DFT results

Crystal & Symmetry & Theory & Remark & Result & lab value \\
\hline
scheelite-type LuVO4 & - & r2SCAN+D3(BJ)-ATM & - & average high-frequency dielectric constant 4.863; n∞ (orientational average) 2.205; linear birefringence (e-ray index minus o-ray index) -0.115 & - \\
Cs2Rb2K3NaS4 & Fmm2 & r²SCAN & - & average high-frequency dielectric constant 3.304; n∞ (orientational average) 1.817 & - \\
BaCaBiSbO6 & R3 & AM05 & - & average high-frequency dielectric constant 5.147; n∞ (orientational average) 2.269; linear birefringence (e-ray index minus o-ray index) -0.096 & - \\
Zr4Rh4BiSb3 & P-43m & PBEsol & doubtful & average high-frequency dielectric constant 16.87; n∞ (orientational average) 4.108 & - \\
Li2CuRh3S6 & R-3 & PBEsol & doubtful & average high-frequency dielectric constant 23.20; n∞ (orientational average) 4.817 & - \\
Sr2BiSbO6 & R-3 & r²SCAN & - & average high-frequency dielectric constant 4.598; n∞ (orientational average) 2.144; linear birefringence (e-ray index minus o-ray index) -0.081 & - \\
NaCaP & F-43m & r2SCAN+D3(BJ) & - & average high-frequency dielectric constant 5.352; n∞ (orientational average) 2.313; linear birefringence (e-ray index minus o-ray index) 0.000 & - \\
B3 AlSb & - & r²SCAN & - & average high-frequency dielectric constant 10.21; n∞ (orientational average) 3.195; linear birefringence (e-ray index minus o-ray index) 0.000 & electronic permittivity 10.24, refractive index 3.2 (optical region) \\
Pb3ZnS3Te & Pm & PBEsol & doubtful & average high-frequency dielectric constant 9.343; n∞ (orientational average) 3.057 & - \\
Zn2SeTe & P3m1 & SG4 & doubtful & average high-frequency dielectric constant 8.373; n∞ (orientational average) 2.894 & - \\
Tl2O6BrCl & R3m & r²SCAN & - & average high-frequency dielectric constant 3.407; n∞ (orientational average) 1.846; linear birefringence (e-ray index minus o-ray index) -0.157 & - \\
Li2CaSnTe2Se2 & Fmm2 & PBEsol & doubtful & average high-frequency dielectric constant 9.075; n∞ (orientational average) 3.012 & - \\
SrSnO3 & Cmcm & r²SCAN & - & average high-frequency dielectric constant 3.938; n∞ (orientational average) 1.984 & - \\
RbZnCdBO3Cl2 & R3 & PBEsol & - & average high-frequency dielectric constant 2.557; n∞ (orientational average) 1.599; linear birefringence (e-ray index minus o-ray index) -0.010 & - \\
orthorhombic BaSi2 & - & PBEsol & doubtful & average high-frequency dielectric constant 14.13; n∞ (orientational average) 3.759 & - \\
Ga5P3Se3 & Pmm2 & PBEsol & doubtful & average high-frequency dielectric constant 9.612; n∞ (orientational average) 3.100 & - \\
KLi2BiS4 & I-42m & r2SCAN+D4 & - & average high-frequency dielectric constant 5.034; n∞ (orientational average) 2.244 & - \\
Ca2In2I3Cl3 & Cm & PBEsol & - & average high-frequency dielectric constant 4.647; n∞ (orientational average) 2.156 & - \\
BaPbLu4O8 & Amm2 & PBEsol & - & average high-frequency dielectric constant 5.011; n∞ (orientational average) 2.239 & - \\
Li3BrI2 & I4/mmm & PBEsol & - & average high-frequency dielectric constant 4.064; n∞ (orientational average) 2.016; linear birefringence (e-ray index minus o-ray index) -0.018 & - \\
AcCuOTe & P4/nmm & r2SCAN+D3(BJ)-ATM & - & average high-frequency dielectric constant 7.437; n∞ (orientational average) 2.727 & - \\
K2ThSnS4 & P2/m & r²SCAN & - & average high-frequency dielectric constant 5.450; n∞ (orientational average) 2.334 & - \\
InAl4N5 & I-4m2 & EV93 & - & average high-frequency dielectric constant 5.022; n∞ (orientational average) 2.241; linear birefringence (e-ray index minus o-ray index) 0.018 & Al0.8In0.2N (alloy, P63mc): electronic permittivity 4.57 (film, in the basal plane, 300 K, spectroscopic ellipsometry), size of the birefringence 0.068 (film, at 413 nm, optically positive, spectroscopic ellipsometry) \\
Li2YSbTeSe3 & Pm & PBEsol & - & average high-frequency dielectric constant 10.74; n∞ (orientational average) 3.278 & - \\